First-principles data

According to DFT-PBEsol, Nb<sub>2</sub>V<sub>2</sub>CN<sub>3</sub> (space group Imm2) (-1.5% uniaxial strain along [001]) has a volume of 9.6 A^3/atom.

At the DFT-PBE level, pyrochlore TaAgO<sub>3</sub> (space group Fd-3m) (remark: doubtful: it includes the strain energy of another functional's geometry) shows a formation energy from the elements of -2.00 eV atom⁻¹.

According to DFT-PBEsol, fluorite-type CoSi2 (space group Fm-3m) (-1% biaxial strain in the (001) plane) (remark: without LO-TO splitting) has a highest phonon wavenumber at q = 0 (without LO–TO splitting) of 354 1/cm.

As measured, LiPt7 (Fm-3m) has a volume of 14.41 Å³/atom (diffraction). At the DFT-r2SCAN level, LiPt<sub>7</sub> (space group Fm-3m) shows a volume of 14.8 A^3/atom.

According to AM05, CaCdZnSe3 (space group P3m1) has a reciprocal of the direction-averaged inverse hole effective mass of 0.496 m_e.

According to DFT-r2SCAN, Ti4AlSi3 (space group Pm) (-1.6% biaxial strain in the (010) plane) has a longest Si–X distance (X = first-shell neighbor) of 2.756 Å and a relative change in the (010) interplanar spacing of 1.206 %.

At the SevenNet-0 (machine-learned potential) level, AlVS<sub>4</sub> (space group Cmmm) shows a softest optical mode frequency at q = 0 (negative if unstable) of -126.2 1/cm.

At the HSE03 level, Sc2InN3 (space group P-3m1) (-2.4% biaxial strain in the (0001) plane) shows a theoretical bandgap of 1.74 eV.

According to CHGNet 0.3.0 (machine-learned potential), BaSrTiRuO<sub>6</sub> (space group P4mm) has a volume of 12.9 A^3/atom.

Measurements on LaTe (Fm-3m) find a formation enthalpy of -279.2 kJ/mol (298 K, Knudsen effusion mass spectrometry). At the DFT-PBE level, B1 lanthanum monotelluride (remark: doubtful: it includes the strain energy of another functional's geometry) shows a formation energy from the elements of -1.59 eV atom⁻¹.

According to HSE06@PBE, HfPtS<sub>4</sub> (space group P2/m) (+3% uniaxial strain along [100]) has a theoretical minimum direct band gap of 1.794 eV.

Measurements on Ti0.5Zr0.5O2 (alloy, Pbcn) at ambient pressure find a band gap of 3.65 eV (diffuse reflectance at room temperature). According to LAK, ordered Ti<sub>0.5</sub>Zr<sub>0.5</sub>O<sub>2</sub> (space group R-3m) (at 3 GPa) has a theoretical bandgap of 2.14 eV.

According to optB88-vdW, 1T-tantalum diselenide (-2% biaxial strain in the (0001) plane) has a softest optical mode frequency at q = 0 (negative if unstable) of 142.4 1/cm.

At the SevenNet-0 (machine-learned potential) level, MnFeCo<sub>3</sub>Ni<sub>3</sub> (space group P-4m2) (-1% biaxial strain in the (001) plane) shows an E<sub>strained</sub> − E<sub>unstrained</sub> of 0.873 meV/atom and a mean biaxial stress (tension positive) of -1.278 GPa.

At the DFT-PBEsol level, La<sub>2</sub>Bi (space group I4/mmm) shows a density of 8.239 g/cm^3, a ⟨d<sub>NN</sub>⟩ of 3.323 Å, a unit-cell parameter a of 4.626 Å, a unit-cell parameter c of 18.34 Å and a first-shell ⟨d⟩ at the La site of 3.352 Å.

According to PET-OMat-S+D3(BJ) (machine-learned potential), ordered Mg<sub>0.5</sub>Cd<sub>0.5</sub>S<sub>0.5</sub>Se<sub>0.5</sub> (space group R3m) (+0.75% uniaxial strain along [11-20]) has a volume of 25.5 A^3/atom.

According to MACE-MPA-0 (machine-learned potential), ordered In<sub>0.5</sub>Ga<sub>0.5</sub>N (space group P3m1) (+3% uniaxial strain along [11-20]) has an E<sub>strained</sub> − E<sub>unstrained</sub> of 6.025 meV/atom and a σ (uniaxial, tension positive) of 4.647 GPa.

At the PBE+D3(BJ) level, VW<sub>2</sub>NbS<sub>8</sub> (space group Pmm2) (+2% uniaxial strain along [100]) shows a longest V–X distance (X = first-shell neighbor) of 2.377 Å and an avg. transverse strain ε<sub>T</sub> of -0.352 %.

At the DFT-PBEsol level, a sheet of TaWMoS<sub>6</sub> (-1.2% biaxial strain in its plane) shows an electronic DOS in a window of about ±0.2 eV centered on the Fermi energy of 0.406 states/eV per atom, an E<sub>strained</sub> − E<sub>unstrained</sub> of 4.709 meV/atom and a mean in-plane 2D stress (positive = tensile) of -2.091 N/m.

At the DFT (LDA) level, GaB<sub>5</sub>N<sub>5</sub>P (space group P3m1) (remark: doubtful: it includes the strain energy of another functional's geometry) shows a formation energy from the elements of -0.57 eV atom⁻¹.

According to r2SCAN+rVV10, Ba<sub>3</sub>HfTi<sub>2</sub>O<sub>9</sub> (space group P4mm) has an electron effective mass m* of 0.70 m_e.

Measurements on FeS2 (phase not stated) find a Debye temperature of 645 K (100 to 300 K, calorimetric, chosen to fit specific heat at 100-300 K). According to DFT-PBEsol, orthorhombic iron disulfide has a Debye temperature from elastic constants of 727.9 K.

At the DFT-PBE level, CrWO<sub>2</sub> (space group P-6) shows an electronic DOS in a window of about ±0.4 eV centered on the Fermi energy of 0.680 states/eV per atom, a spin polarization near E<sub>F</sub> of 42.96 % and a max. atomic spin moment m<sub>s</sub> of 3.305 μ_B.

According to DFT-PBE, GaB2As3 (space group Imm2) (+1% biaxial strain in the (001) plane) has a reciprocal of the direction-averaged inverse hole effective mass of 0.197 m_e, an E<sub>strained</sub> − E<sub>unstrained</sub> of 2.125 meV/atom and a mean biaxial stress (tension positive) of 2.002 GPa.

At the r2SCAN+rVV10 level, Ca<sub>2</sub>SnPBr<sub>3</sub> (space group P4/mmm) (+1.5% uniaxial strain along [100]) shows an electronic DOS in a window of about ±0.2 eV centered on the Fermi energy of 0.096 states/eV per atom, an E<sub>strained</sub> − E<sub>unstrained</sub> of 1.787 meV/atom and a σ (uniaxial, tension positive) of 1.288 GPa.

At the mBJ level, ordered In<sub>0.5</sub>Al<sub>1.5</sub>O<sub>3</sub> (space group R3) (remark: doubtful) shows a reciprocal of the direction-averaged inverse hole effective mass of 3.464 m_e.

At the DFT-PBE level, magnesium titanate (space group C2/m) (+2% biaxial strain in the (001) plane) shows a longest Mg–X distance (X = first-shell neighbor) of 1.996 Å and a relative change in the (001) interplanar spacing of -1.889 %.

According to DFT-PBE, a sheet of ordered W<sub>0.25</sub>Mo<sub>0.75</sub>S<sub>0.25</sub>Se<sub>1.75</sub> (-1% biaxial strain in its plane) has an electron effective mass m* of 0.60 m_e.

At the GFN1-xTB (tight binding) level, Ga<sub>2</sub>AlAs<sub>3</sub> (space group P3m1) (+2.4% biaxial strain in the (0001) plane, other dimensions held) shows a softest optical mode frequency at q = 0 (negative if unstable) of 45.89 1/cm.

According to PET-OMAD-S (machine-learned potential), GaB<sub>2</sub>N<sub>2</sub>Sb (space group Cm) has a B<sub>0</sub> of 58 GPa.

At the DFT-PBE level, ordered HfGe<sub>0.5</sub>Si<sub>0.5</sub>O<sub>4</sub> (space group I-4) shows a volume of 10.2 A^3/atom.

According to DFT-PBEsol, Sr<sub>2</sub>NbTiO<sub>6</sub> (space group P4/mmm) has a volume of 12.6 A^3/atom.